Q: What does DFT-PBEsol give for Co1 P1 Re1 [Pnma] (+2.25% shear strain between [010] and [100])?
A: The DOS near EF (about ±0.4 eV) is 0.809 states/eV per atom.

Task: estimate the MACE-MPA-0 (machine-learned potential) result for Al10 Nb1 W1 [P312].
Answer: ΔEf -0.21 eV atom⁻¹

Task: estimate the DFT-PBE result for ordered PbTe0.5S0.5 [R-3m] (-1.5% biaxial strain in the (0001) plane).
Answer: min. optical phonon freq. at Γ (imag. as negative) 24.27 cm^-1

Q: What does DFT (LDA) give for Lu3 Pb1 S4 [Pm-3m]?
A: The DOS near EF (about ±0.2 eV) is 0.450 states/eV per atom.

Task: estimate the rigid-ion Morse (force field) result for Al1 O3 Sc1 [C2/m] (+4.5% biaxial strain in the (001) plane, other dimensions held).
Answer: strain-induced change in total energy 53.88 meV per atom and mean in-plane stress σ∥ (positive = tensile) 15.74 GPa

Task: estimate the GW (G₀W₀@LDA) result for S2 W1 [P63/mmc] (+1.2% biaxial strain in the (0001) plane).
Answer: calculated band gap 1.35 eV
Measurements on unstrained S2 W1 (2H, P63/mmc) find a band gap of 1.4 eV (bulk, indirect).

Task: estimate the DFT-PBEsol result for Nd2MnO4 [Fmmm].
Answer: ΔEf -2.76 eV atom⁻¹

Task: estimate the DFT (LDA) result for antiperovskite Co3GaN.
Answer: net magnetic moment μ 0.36 μB/atom

Task: estimate the DFT-PBEsol result for Li2BiNbO6 [Amm2] (+3% uniaxial strain along [010]).
Answer: calculated band gap 0.20 eV

Task: estimate the DFT-PBE result for A7 Sb (+2.25% biaxial strain in the (11-20) plane, other dimensions held) (remark: doubtful).
Answer: strain-induced change in total energy 7.459 meV per atom

Task: estimate the DFT (LDA) result for Cr2VTe4 [C2/m] (-1% biaxial strain in the (001) plane).
Answer: net magnetic moment μ 1.05 μB/atom

Q: What does hybrid DFT (HSE06) give for C2 Si1 Zr1 [P3m1] (-1% biaxial strain in the (0001) plane)?
A: The calculated band gap is 1.24 eV.

Task: estimate the DFT (LDA) result for SnPbSi2O8 [Pm] (remark: doubtful: it includes the strain energy of another functional's geometry).
Answer: ΔEf -2.16 eV atom⁻¹

Task: estimate the DFT (r2SCAN) result for C2 Si1 Ti1 [P63mc].
Answer: calculated band gap 1.45 eV

Q: What does DFT (r2SCAN) give for double perovskite Sr2CuTeO6 (+2.4% biaxial strain in the (001) plane)?
A: The length of lattice vector a is 5.554 Å, the c lattice constant is 8.292 Å, the ρ is 6.004 g/cm^3, the mean NN distance is 2.084 Å, the minimum first-shell coordination distance d_min of O is 1.908 Å and the maximum distance from O to its first-shell neighbors is 2.030 Å.
Measurements on unstrained Sr2CuTeO6 (I4/m) find a = 5.432, c = 8.467 Å (powder XRD).

Task: estimate the DFT-PBE result for O6 Pb2 Sr1 Te1 [Fm-3m].
Answer: calculated band gap 2.13 eV